Simulation summary

When antiperovskite AlLa₃C is calculated with LAK (remark: doubtful: it includes the strain energy of another functional's geometry), the formation energy from the elements is -0.28 eV per atom. We ran PBE on zinc-blende SiC and found that its V/N is 10.5 Å³/atom. Experimentally, SiC (F-43m) has a volume of 10.35 Å³/atom (diffraction).